Simulation summary

With MS0, we obtain for Al1 O2 Tl1 [#194] an E_form of -2.1 eV/atom. Calculations on Cr1 Ga1 Ir2 O8 [#71] with r²SCAN+rVV10 yield a calculated E_gap of 0.0 eV. With DFT-LDA, we obtain for Mg1 Se2 Zn1 [#122] a mean electronic dielectric constant ε∞ of 5.950, an isotropically averaged refractive index n(λ → ∞) of 2.439 and a birefringence Δn (ne − no) of 0.020. Calculations on Ga3 Y4 Zn1 [#123] with DFT (PBEsol) yield an intrinsic resistivity at 300 K of 30 μΩ cm. With SevenNet-0 (machine-learned potential), we obtain for CdBeSSe [Pmn21] (+0.8% biaxial strain in the (001) plane) a total energy per atom referenced to zero strain of 0.929 meV atom⁻¹ and a mean biaxial stress (tension positive) of 0.859 GPa. Calculations on Ga2B3P5 [Imm2] with SCAN0 yield a calculated smallest valence-to-conduction band gap at the same k-point of 1.730 eV. With PET-MAD-S 1.6+D3(BJ) (machine-learned potential), we obtain for Rb2ZrCl6 [R-3] (+3.6% biaxial strain in the (11-20) plane) a total energy per atom referenced to zero strain of 5.178 meV atom⁻¹ and a mean biaxial stress (tension positive) of 0.771 GPa. Calculations on Cd1 Ni4 Yb1 [#216] ((111) biaxial strain, ε = -2%) with r2SCAN meta-GGA (remark: without LO-TO splitting) yield a highest phonon wavenumber at q = 0 (without LO–TO splitting) of 325 cm^-1. Calculations on 1T-titanium(IV) selenide (ε_[1-100] = -1.2%, uniaxial) with vdW-DF3-opt1 yield a volume per atom of 21 A^3/atom. Measurements on unstrained TiSe2 (P-3m1) find a volume of 21.80 Å³/atom (diffraction). Calculations on Cd1 Se2 Te6 Zn7 [#25] ((010) biaxial strain, ε = -0.8%) with r2SCAN meta-GGA yield a maximum first-shell Cd–neighbour separation r_max of 2.775 angstrom and a strain perpendicular to the (010) plane of 0.602 %. With HSE06 hybrid DFT, we obtain for Cd2 In2 S8 Zn3 [#22] ((001) biaxial strain, ε = -2.4%) a lowest zone-center optical phonon frequency (negative if imaginary) of 42.03 cm^-1. Calculations on cubic calcium zirconium oxide with HSE06 hybrid DFT (remark: without LO-TO splitting) yield a highest phonon wavenumber at q = 0 (without LO–TO splitting) of 608 cm^-1. With r2SCAN meta-GGA, we obtain for Mg2PtSn [P4/mmm] an average DOS within approximately ±0.2 eV of the Fermi level of 0.352 states/eV per atom, an unscreened plasma energy averaged over polarisation directions of 7.656 eV, an intraband plasma frequency ωp (E ∥ ab) of 8.092 eV, a Drude plasma frequency for light polarized along c of 6.698 eV, a directionally averaged resistivity–mean free path product of 10.07 10⁻¹⁶ Ω m² and an ab-plane ρ × λ of 9.264 10⁻¹⁶ Ω m². Calculations on NbHfC [P3m1] with r2SCAN meta-GGA yield a volume per atom of 15 A^3/atom. Calculations on Hf1 Nb1 O4 [#119] (at p = 12 GPa) with WC yield an average DOS within approximately ±0.2 eV of the Fermi level of 0.682 states/eV per atom. With PET-OMAD-S (machine-learned potential), we obtain for Cd3 S3 Se1 Sn1 [#160] a volume per atom of 21 A^3/atom.